DFT results

- W3GeSi5 (space group Fmm2, no. 42), V_Si^{0} defect (next to 1 Ge, 4 Si and 5 W), 27-atom supercell: LDA density of electronic states g(E) within roughly 0.4 eV on either side of the Fermi level 0.334 states/eV per atom
- CoNiGeSi (110) (space group Pmm2, no. 25), 6.7 Å slab: PBE workfunction 4.69 eV
- Fe5Co4Ni (space group Cmmm, no. 65), Mn_Fe defect (next to 4 Co and 4 Ni), with 20% manganese: PBEsol (remark: doubtful) density of electronic states g(E) within roughly 0.4 eV on either side of the Fermi level 0.829 states/eV per atom, spin polarization ratio near the Fermi energy -51.39 %, cell spin magnetic moment 21.8 μ_B, maximum local spin moment 3.166 μ_B
- TiVC2 (110) (space group P4/mmm, no. 123), 16.8 Å slab: PBEsol mean nearest-neighbour distance 2.060 angstrom, film thickness measured between the outermost atomic centers 14.80 angstrom, minimum nearest-neighbour distance 1.919 angstrom
- CrB-type nickel monoboride (001), 4.5 Å slab: PBEsol workfunction 5.33 eV
- iron diarsenide (FeAs2), (100)-oriented film, about 10 Å thick, with phosphorus in place of the outermost arsenic: PBEsol density of electronic states g(E) within roughly 0.2 eV on either side of the Fermi level 0.510 states/eV per atom
- TaVC (11-20) (space group P3m1, no. 156), 7.6 Å slab: PBEsol density of electronic states g(E) within roughly 0.2 eV on either side of the Fermi level 0.786 states/eV per atom
- rhombohedral trinickel carbide (10-10), 3.9 Å slab: LDA workfunction 4.74 eV
- TiNbRu4Al2 (10-10) (space group R-3m, no. 166), 6.3 Å slab: PBE density of electronic states g(E) within roughly 0.2 eV on either side of the Fermi level 0.711 states/eV per atom
- TiSn4S10, Cl_S defect (site 1 of 5) in a sheet, with 10% chlorine: PBEsol computed max. energy gap near EF 0.694 eV, computed ε(lowest unoccupied) − ε(highest occupied) 0.000 eV
- LiAg2, (001) film, about 14 Å thick ({0001} on the underlying hexagonal axes), with Cd for the outermost Ag: PBEsol mean nearest-neighbour distance 2.747 angstrom, thickness between the outermost atoms 11.79 angstrom, nearest-neighbour separation between a substitutional atom and the host film 2.804 angstrom
- WAlN2 (space group P3m1, no. 156): SevenNet-0 (machine-learned potential) average volume per atom 11.6 Å³/atom
- NaLiC2 (space group C2): PBE cell length a 6.532 angstrom, b 6.174 angstrom, c lattice constant 9.541 angstrom
- TiAl2 (space group Cmmm), (100) surface, 5.9 Å film: PBE mean nearest-neighbour distance 2.764 angstrom, film thickness measured between the outermost atomic centers 4.119 angstrom, minimum nearest-neighbour distance 2.738 angstrom
- MgZn2S2Se (11-20) (space group P3m1, no. 156), 3.9 Å slab: PBEsol electron affinity χ 3.33 eV
- monoclinic lithium metaborate, V_B^{0} defect, 32-atom supercell, referenced to the pure elements: r²SCAN+rVV10 (remark: doubtful: it includes the strain energy of another functional's geometry) ΔEf 9.70 eV
- Zn2SSe (space group P3m1), neutral Zn vacancy (site 6 of 6), 36-atom cell, from the pure elements: PBE+D3 (remark: doubtful: it includes the strain energy of another functional's geometry) ΔEf 3.32 eV
- MgZnO2 (space group C2/m, no. 12): TPSS computed max. energy gap near EF 2.156 eV, computed ε(lowest unoccupied) − ε(highest occupied) 2.156 eV [measured: MgZnO2 (alloy, P63mc): band gap 4.5 eV (film)]
- Al2CTe (space group R3m, no. 160): r²SCAN+SOC (remark: doubtful: it includes the strain energy of another functional's geometry) formation energy -0.05 eV/atom
- HfTiNi2Sn2 (space group Pmn21, no. 31): PBE softest optical mode frequency at q = 0 (negative if unstable) 80.83 cm⁻¹
- LiCd (111) (space group Fd-3m, no. 227), 11.2 Å slab: LDA surface formation energy 0.74 J/m2
- SrScSi4 (space group I-4m2), (100) surface, 4.2 Å film: r²SCAN surface formation energy 0.78 J/m2
- ilmenite-type zinc metagermanate, boron substituting for zinc, 1/8 substitution: PET-OMat-S+D3(BJ) (machine-learned potential) substitution energy E_sub 0.14 eV
- TaMoSSe3 (space group P3m1, no. 156), Se_S^{0} defect, 24-atom supercell, referenced to the pure elements: PBE+D3(BJ) ΔEf 0.38 eV
- chalcopyrite copper aluminum sulfide (space group I-42d, no. 122), Ga_Al defect, 1 out of 8: PBE cell length a 5.356 angstrom, c lattice constant 10.58 angstrom, average nearest-neighbor distance at the 4-coordinate dopant site 2.330 angstrom, ΔV/V (per-atom volumes) 0.363 %
- Nowotny–Juza lithium zinc nitride: PET-OMAD-S (machine-learned potential) average volume per atom 9.5 Å³/atom [measured: volume 9.67 Å³/atom (diffraction)]
- gray antimony (Sb): LDA density of electronic states g(E) within roughly 0.4 eV on either side of the Fermi level 0.189 states/eV per atom
- MnVO4 (100) (space group Pmn21, no. 31), 8.6 Å slab: PBE magnetic moment per atom 0.67 Bohr magnetons per atom
- BaNbO3 (space group P63/mmc, no. 194): MACE-MPA-0 (machine-learned potential) C44 56.13 GPa, isotropic Poisson ratio (VRH) 0.314
- HfSSe (space group P3m1, no. 156), atomically thin sheet, 4 layers thick: LDA (remark: doubtful) VBM depth below vacuum 5.91 eV
- Cu2InAlO4 (space group C2/m, no. 12): LDA softest optical mode frequency at q = 0 (negative if unstable) 107.2 cm⁻¹
- Ga5BP6 (space group P3m1, no. 156), C_P defect (site 3 of 6), 1 out of 18: LDA (remark: doubtful: it includes the strain energy of another functional's geometry) substitution energy E_sub 2.16 eV